Calculated properties

Crystal; Symmetry; Case; Method; Remark; Result; measured
CaTa₂O₆; C2/m; -; r2SCAN meta-GGA; -; electron effective mass 1.22 electron masses; -
BaRhCoSb2; I-4m2; -; r2SCAN meta-GGA; -; lowest optical phonon at the zone centre (negative if imaginary) 51.38 cm⁻¹; -
Ta2MoPd; Fm-3m; -; DFT (PBEsol); -; "density of states within about 0.2 eV of the Fermi level 1.038 states/eV per atom; mean Fermi velocity 3.668 10⁵ m/s; shear modulus (Hill average) 67.25 GPa; Young's modulus (Hill average) 184.2 GPa; elastic constant C11 284.9 GPa; elastic constant C12 209.9 GPa"; -
CsSeO₄; P1̄; -; DFT (PBEsol); -; "lowest optical phonon at the zone centre (negative if imaginary) 33.96 cm⁻¹; mean electronic relative permittivity 2.601; long-wavelength refractive index (mean over directions) 1.613"; -
Pb4S2SeTe; P4mm; -; HSE06 hybrid DFT; -; calculated band gap 0.79 eV; -
HfTaNb; I4mm; -; DFT (PBEsol); -; volume 18.9 Å³ per atom; -
YRh₄P₃; P4/mmm; in the unit cell of CaRh₄P₃; DFT (PBEsol); -; density of states within about 0.2 eV of the Fermi level 0.447 states/eV per atom; -
W₂MoPt; P4/mmm; -; r2SCAN meta-GGA; -; volume 15.5 Å³ per atom; -
Mg2CuAlSe4; I-42m; -; PBEsol+D3; -; hole mass (harmonic mean over directions) 0.634 m_e; -
GeS₂; I4̄2d; (001) biaxial strain, ε = -1.5%; HISS; -; volume 23.6 Å³ per atom; unstrained GeS2 (I-42d): volume 22.88 Å³/atom (diffraction)
NbAu2; I4/mmm; -; MACE-MPA-0 (machine-learned potential); without LO-TO splitting; highest zone-center phonon 188 cm⁻¹; -
Ta₂O₅; Pmmn; -; r2SCAN meta-GGA; doubtful: two programs disagree under PBEsol; "mean lattice thermal conductivity at 300 K 12.23 W/(m K); mean lattice thermal conductivity at 300 K with a single isotope of each element 12.24 W/(m K)"; Ta2O5 (phase not stated): thermal conductivity 0.12 W/(m K) (cross-plane, 0.5-2.0 um sputtered film on silicon)
SrSi2-type BaSi₂; -; (001) biaxial strain, ε = +2.4%; HSE06 hybrid DFT; -; calculated band gap 0.31 eV; unstrained BaSi2 (phase not stated): band gap 1.3 eV (indirect, approximate)
Rb₄Pd₂AsP₃; Pm; -; DSH; -; calculated band gap 2.04 eV; -
HgTaPd; P4/nmm; -; r2SCAN meta-GGA; without LO-TO splitting; highest zone-center phonon 202 cm⁻¹; -
Cs₂RbRhCl₆; Fm3̄m; -; DFT-LDA; -; volume 28.7 Å³ per atom; -